Simulation summary

Calculations on Lu2AsBi in R-3m, No. 166 (at the lattice parameters of La2AsBi) with GGA-PBEsol yield a calculated band gap of 0.00 eV.

With PBE0, we obtain for SnSi7 in I-42m, No. 121 a calculated band gap of 1.62 eV.

Calculations on In2Ga2S3Se in P3m1 (at 3 GPa) with HISS yield a calculated band gap of 2.03 eV.

Experimentally, CaZnOS (P63mc) has an optical gap of 4.5 eV (the peak of the host exciton's band, not its onset, at 10 K, by luminescence excitation spectroscopy, on a powder). Calculations on calcium zinc oxysulfide in P63mc, No. 186 (-1.5% [11-20] uniaxial strain) with SCAN0 yield a calculated band gap of 5.03 eV.

With HSEsol+SOC, we obtain for La2CaGeO in P4/mmm, No. 123 (at the lattice parameters of CaLa2SnO) a calculated band gap of 0.00 eV.

Measurements on CdTe (zincblende, F-43m) find a band gap of 1.4 eV. Calculations on cinnabar-type cadmium(II) telluride with HSE yield a calculated band gap of 0.87 eV.

With DD-r2SCANH, we obtain for OsNaCsO4 in I-4, No. 82 (at the lattice parameters of RbNaOsO4) a calculated band gap of 4.73 eV.

Calculations on Al2Mn in P4/mmm, No. 123 with HSE yield a calculated band gap of 0.00 eV.

Calculations on ZnGeS3 in R-3 with DD-r2SCANH yield a calculated band gap of 2.19 eV.

Calculations on InAgSc2 in Fm-3m, No. 225 with HSE yield a calculated band gap of 0.00 eV.

With HSEsol, we obtain for Pt5Se6Te4 in P3m1, No. 156 (+2.25% uniaxial deformation along [11-20], cell otherwise fixed) a calculated band gap of 0.00 eV.

With r²SCAN, we obtain for CdAgCsO2 in C2/m, No. 12 a calculated band gap of 0.36 eV.

Calculations on Rh2IrV in P4/mmm, No. 123 with HSE yield a calculated band gap of 0.00 eV.

When Al0.5In0.5N (alloy, wurtzite, P63mc) is measured, the optical gap is 2.56 eV (film, sputtered on sapphire, degenerate n-type 10^20-10^21 cm-3, Burstein-Moss shifted). With DD-PBE0, we obtain for AlInN2 in P3m1, No. 156 (under biaxial strain of +1% in the (11-20) plane, other dimensions fixed) a calculated band gap of 1.91 eV.

Calculations on MgNaCsO2 in C2/c, No. 15 with DD-RSH-CAM yield a calculated band gap of 6.50 eV.

Calculations on BiTeF in P3m1, No. 156 (+0.8% [11-20] uniaxial strain) with LDA (VWN) yield a calculated band gap of 1.05 eV.